Calculated properties

When Cs1 Rb1 S1 in P4₂/mmc is calculated with HSE06 hybrid DFT, the lattice parameter along the a axis is 5.655 angstrom, the c-axis lattice parameter is 7.996 angstrom, the D_calc is 3.253 g/cm³ and the average nearest-neighbor distance ⟨d_NN⟩ is 3.463 angstrom. When Cu2 S2 Se2 Si1 Zn1 in Fmm2 (-3% biaxial strain in the (001) plane) is calculated with HSE06 hybrid DFT, the lattice parameter along the a axis is 7.338 angstrom, the b-axis length is 7.466 angstrom, the c-axis lattice parameter is 11.28 angstrom, the D_calc is 4.758 g/cm³, the average nearest-neighbor distance ⟨d_NN⟩ is 2.241 angstrom and the shortest Zn–neighbor distance in the first coordination shell is 2.360 angstrom. We ran HSE06 hybrid DFT on Ag2GaBO4 in I-4 and found that its lattice parameter along the a axis is 4.895 angstrom, its c-axis lattice parameter is 7.547 angstrom, its D_calc is 6.617 g/cm³, its average nearest-neighbor distance ⟨d_NN⟩ is 1.759 angstrom, its shortest Ag–neighbor distance in the first coordination shell is 2.357 angstrom and its distance from Ag to its farthest first-shell neighbor is 2.445 angstrom. When ordered Ge₀.₆₂₅Si₀.₃₇₅ in Cm is calculated with HSE06 hybrid DFT, the lattice parameter along the a axis is 13.09 angstrom, the b-axis length is 3.949 angstrom, the c-axis lattice parameter is 6.838 angstrom, the D_calc is 4.267 g/cm³, the average nearest-neighbor distance ⟨d_NN⟩ is 2.408 angstrom and the ∠(a, c) of the conventional cell is 100.0 degrees. When indium monoselenide (InSe) in C2/m (+1.5% biaxial strain in the (100) plane) is calculated with HSE06+D3, the lattice parameter along the a axis is 11.46 angstrom, the b-axis length is 4.134 angstrom, the c-axis lattice parameter is 5.190 angstrom, the D_calc is 5.541 g/cm³, the average nearest-neighbor distance ⟨d_NN⟩ is 2.671 angstrom and the shortest In–neighbor distance in the first coordination shell is 2.671 angstrom. In experiments on unstrained InSe (phase not stated), the density is 5.55 g/cm³. When Ag2 Fr1 Rb1 Te2 in P3̄m1 is calculated with HSE06 hybrid DFT, the lattice parameter along the a axis is 4.849 angstrom, the c-axis lattice parameter is 10.99 angstrom, the D_calc is 5.781 g/cm³, the average nearest-neighbor distance ⟨d_NN⟩ is 3.173 angstrom, the shortest Fr–neighbor distance in the first coordination shell is 4.029 angstrom and the distance from Fr to its farthest first-shell neighbor is 4.040 angstrom. When MgAlB4 in P6/mmm is calculated with r2SCAN meta-GGA, the lattice parameter along the a axis is 3.030 angstrom, the c-axis lattice parameter is 6.716 angstrom, the D_calc is 2.939 g/cm³ and the average nearest-neighbor distance ⟨d_NN⟩ is 1.975 angstrom. When MgAlB4 (P6/mmm) is measured, a = 3.047, c = 6.724 Å (298 K, synchrotron X-ray powder diffraction). We ran HSE06+D3 on SbSI in P3m1 and found that its lattice parameter along the a axis is 4.025 angstrom, its c-axis lattice parameter is 6.709 angstrom, its D_calc is 4.952 g/cm³ and its average nearest-neighbor distance ⟨d_NN⟩ is 2.820 angstrom. Experiment gives SbSI (phase not stated) a density of 5.23 g/cm³. When CdGaAlSSe3 in P1 is calculated with HSE06 hybrid DFT, the lattice parameter along the a axis is 5.752 angstrom, the b-axis length is 5.800 angstrom, the c-axis lattice parameter is 6.697 angstrom, the D_calc is 4.448 g/cm³, the average nearest-neighbor distance ⟨d_NN⟩ is 2.372 angstrom and the shortest Cd–neighbor distance in the first coordination shell is 2.564 angstrom. When ZnSe in P3m1 (+1% biaxial strain in the (0001) plane) is calculated with r2SCAN meta-GGA, the lattice parameter along the a axis is 4.043 angstrom, the c-axis lattice parameter is 26.07 angstrom, the D_calc is 5.196 g/cm³, the average nearest-neighbor distance ⟨d_NN⟩ is 2.458 angstrom, the shortest Se–neighbor distance in the first coordination shell is 2.455 angstrom and the distance from Se to its farthest first-shell neighbor is 2.469 angstrom. In experiments on unstrained ZnSe (cubic, F-43m), the density is 5.266 g/cm³ (300 K). When Al2 In1 N1 P2 in P3m1 (at 16 GPa) is calculated with r2SCAN meta-GGA, the lattice parameter along the a axis is 3.600 angstrom, the c-axis lattice parameter is 8.802 angstrom, the D_calc is 4.113 g/cm³, the average nearest-neighbor distance ⟨d_NN⟩ is 2.089 angstrom, the shortest P–neighbor distance in the first coordination shell is 2.237 angstrom and the distance from P to its farthest first-shell neighbor is 2.429 angstrom. We ran r2SCAN meta-GGA on chalcopyrite zinc germanium arsenide in I4̄2d (+3.6% biaxial strain in the (110) plane) and found that its lattice parameter along the a axis is 5.731 angstrom, its c-axis lattice parameter is 11.60 angstrom, its D_calc is 5.024 g/cm³, its average nearest-neighbor distance ⟨d_NN⟩ is 2.468 angstrom, its shortest Ge–neighbor distance in the first coordination shell is 2.467 angstrom and its distance from Ge to its farthest first-shell neighbor is 2.507 angstrom. Measurements on unstrained ZnGeAs2 (I-42d) find a density of 5.29 g/cm³ (298 K, pycnometry). Measurements on unstrained ZnGeAs2 (chalcopyrite, I-42d) find a = 5.672, c = 11.153 Å (298 K). When Si4 Ti2 W1 Zr1 in Pm is calculated with r2SCAN meta-GGA, the lattice parameter along the a axis is 5.034 angstrom, the b-axis length is 3.710 angstrom, the c-axis lattice parameter is 6.520 angstrom, the D_calc is 6.590 g/cm³, the average nearest-neighbor distance ⟨d_NN⟩ is 2.493 angstrom and the ∠(a, c) of the conventional cell is 91.41 degrees. When Al1 Ba2 Si1 in Amm2 is calculated with r2SCAN meta-GGA, the lattice parameter along the a axis is 4.325 angstrom, the b-axis length is 5.055 angstrom, the c-axis lattice parameter is 12.77 angstrom, the D_calc is 3.922 g/cm³ and the average nearest-neighbor distance ⟨d_NN⟩ is 3.041 angstrom. We ran r2SCAN meta-GGA on ordered Cs₁.₅Rb₀.₅PdTe₂ in C2 (at 1 GPa) and found that its lattice parameter along the a axis is 9.177 angstrom, its b-axis length is 11.00 angstrom, its c-axis lattice parameter is 8.105 angstrom, its D_calc is 5.464 g/cm³, its average nearest-neighbor distance ⟨d_NN⟩ is 3.097 angstrom and its shortest Pd–neighbor distance in the first coordination shell is 2.656 angstrom. When ordered CaIn₀.₅Ga₀.₅N in P4mm (at 6 GPa) is calculated with r2SCAN meta-GGA, the lattice parameter along the a axis is 3.524 angstrom, the c-axis lattice parameter is 7.712 angstrom, the D_calc is 5.075 g/cm³, the average nearest-neighbor distance ⟨d_NN⟩ is 2.077 angstrom, the shortest Ca–neighbor distance in the first coordination shell is 2.331 angstrom and the distance from Ca to its farthest first-shell neighbor is 2.499 angstrom.